{"compound": "trigonal Ba2ZnF6", "space_group": "P-3m1, no. 164", "system": "under uniaxial strain of +1.5% in the [0001] direction", "method": "N12", "mean electronic relative permittivity": 2.549, "long-wavelength refractive index (mean over directions)": 1.597, "birefringence (extraordinary less ordinary index)": -0.003}
{"compound": "hexagonal PdZn5", "space_group": "P-62m, no. 189", "method": "DFT-LDA", "energy of formation [eV/atom]": -0.25}
{"compound": "tetragonal barium sulfate", "space_group": "I4_1/amd, no. 141", "method": "DFT-LDA", "lowest optical phonon at the zone centre (negative if imaginary) [cm⁻¹]": 65.68}
{"compound": "rhombohedral SrCu", "space_group": "R-3m, no. 166", "system": "under uniaxial strain of -1% in the [0001] direction", "method": "PBEsol+D3(BJ)", "computed band gap [eV]": 0.00}
{"compound": "ZrSi2-type hafnium digermanide", "system": "-1.5% (001) biaxial strain", "method": "HISS", "density of states within about 0.2 eV of the Fermi level [states/eV per atom]": 0.248, "energy relative to the unstrained cell [meV/atom]": 5.668, "mean in-plane stress, positive in tension [GPa]": -3.442}
{"compound": "monoclinic AlB3N3P", "space_group": "Cm, no. 8", "method": "HSE", "remark": "doubtful: it includes the strain energy of another functional's geometry", "energy of formation [eV/atom]": -0.70}
{"compound": "orthorhombic Zr2TiPt3GeSi2", "space_group": "Imm2, no. 44", "method": "TASK", "computed band gap [eV]": 1.53}
{"compound": "2H-tungsten disulfide", "space_group": "P6_3/mmc, no. 194", "system": "[11-20] axis strained by +2.25%, remaining dimensions unchanged", "experiment": "unstrained WS2 (P63/mmc): band gap 1.3 eV (approximate)", "method": "HSE06+D3(BJ)", "computed band gap [eV]": 1.41}
{"compound": "monoclinic TeSe2", "space_group": "C2, no. 5", "system": "[010] axis strained by +1.6%, remaining dimensions unchanged", "method": "optPBE-vdW", "remark": "doubtful: it relaxed to a cell whose proportions differ from the given one's by over 8%", "lowest optical phonon at the zone centre (negative if imaginary) [cm⁻¹]": 96.64}
{"compound": "tetragonal KNaLi2Te2", "space_group": "P4mm, no. 99", "method": "GGA-PBEsol", "elastic constant C13 [GPa]": 16.53, "elastic constant C33 [GPa]": 31.67, "elastic constant C44 [GPa]": 9.95, "Poisson's ratio (Hill average)": 0.276, "longitudinal speed of sound in a polycrystal [km/s]": 3.380, "transverse speed of sound in a polycrystal [km/s]": 1.881}
{"compound": "K2AsF5", "space_group": "I4mm", "method": "GGA-PBEsol", "static permittivity": 7.8}
{"compound": "rock salt strontium sulfide", "space_group": "Fm-3m, no. 225", "experiment": "volume 27.26 Å³/atom (diffraction)", "method": "PET-OMAD-S (machine-learned potential)", "volume [Å³/atom]": 26.6}
{"compound": "tetragonal Fe3GeAl2", "space_group": "P4/mmm, no. 123", "method": "HSE", "remark": "doubtful: the cell isn't fully relaxed", "energy of formation [eV/atom]": 0.06}
{"compound": "rhombohedral Ag2In", "space_group": "R3m, no. 160", "method": "LDA (VWN)", "density of states within about 0.2 eV of the Fermi level [states/eV per atom]": 0.328}
{"compound": "rhombohedral Ba2CaTa2O8", "space_group": "R-3m, no. 166", "method": "HSE", "remark": "doubtful: it includes the strain energy of another functional's geometry", "energy of mixing from Ba3Ta2O8 and Ca3Ta2O8 in the R-3m structure [meV/atom]": 48.35}
{"compound": "monoclinic Au2AgNiIn2", "space_group": "C2, no. 5", "method": "HSE", "remark": "without LO-TO splitting", "top optical phonon [cm-1]": 219}